DFT results

According to DFT (r2SCAN), gamma-Ca2GeO4 has a cell volume per atom of 14 Å3/atom. Experimentally, it has a volume of 14.46 Å³/atom (295 K, diffraction). At the DFT-PBEsol level, MAX-phase GaNTi2 shows a cell volume per atom of 13 Å3/atom. At the DFT (r2SCAN) level, rhombohedral AsBeNaO4 (R3, no. 146) shows a cell volume per atom of 12 Å3/atom. At the r²SCAN+rVV10 level, orthorhombic BaCdS2 (barium cadmium sulfide) (Pnma, no. 62) (no spin) shows a cell volume per atom of 26 Å3/atom. As measured, BaCdS2 (Pnma) has a volume of 26.38 Å³/atom (diffraction).